{"compound": "In2Ga3AlSb2As4", "space_group": "Cm", "method": "DFT (r2SCAN)", "volume [Å³ per atom]": 26.6}
{"compound": "Na2TaNbO6", "space_group": "P4/m, no. 83", "method": "DFT-PBE", "volume [Å³ per atom]": 12.2}
{"compound": "ordered BiBr0.5I2.5", "space_group": "Cm, no. 8", "method": "PBE+D3(BJ)", "volume [Å³ per atom]": 41.4}
{"compound": "In4Te2SeS", "space_group": "Cm, no. 8", "method": "r²SCAN+D3(BJ)", "volume [Å³ per atom]": 31.9}
{"compound": "Mg4AlSb", "space_group": "R-3m", "method": "DFT-PBEsol", "volume [Å³ per atom]": 25.0}
{"compound": "Nb4CN3", "space_group": "Pm-3m", "method": "MACE-MPA-0 (machine-learned potential)", "volume [Å³ per atom]": 11.1}
{"compound": "MnVInB2", "space_group": "C2/m, no. 12", "method": "SevenNet-0 (machine-learned potential)", "remark": "doubtful: it relaxed to a cell whose proportions differ from the given one's by over 8%", "volume [Å³ per atom]": 11.1}
{"compound": "Sn2SbBr", "space_group": "P-6m2, no. 187", "method": "DFT (r2SCAN)", "volume [Å³ per atom]": 32.2}
{"compound": "Co8Si2VGe", "space_group": "Pm", "method": "PET-OMat-S (machine-learned potential)", "volume [Å³ per atom]": 11.0}
{"compound": "rock-salt NaF", "space_group": "Fm-3m", "method": "DFT (r2SCAN)", "volume [Å³ per atom]": 12.1, "lab value": "volume 12.44 Å³/atom (303 K, diffraction)"}
{"compound": "RuO2", "space_group": "P42/mnm, no. 136", "method": "DFT-PBE", "volume [Å³ per atom]": 10.6, "lab value": "volume 10.45 Å³/atom (diffraction)"}
{"compound": "TaTe2", "space_group": "R-3m", "method": "PBE+D3(BJ)", "volume [Å³ per atom]": 25.9, "lab value": "TaTe2 (C2/m): volume 26.32 Å³/atom (diffraction)"}
{"compound": "GeSi2", "space_group": "Imm2", "method": "DFT (r2SCAN)", "volume [Å³ per atom]": 20.9}
{"compound": "diamond (C)", "method": "Tersoff (force field)", "volume [Å³ per atom]": 5.7, "lab value": "volume 5.67 Å³/atom (323 K, diffraction)"}
{"compound": "TiMoGe2Si2", "space_group": "C2, no. 5", "method": "MACE-MPA-0 (machine-learned potential)", "volume [Å³ per atom]": 14.7}
{"compound": "MoSSe", "space_group": "Pm", "method": "PET-OMat-S+D3(BJ) (machine-learned potential)", "volume [Å³ per atom]": 18.6}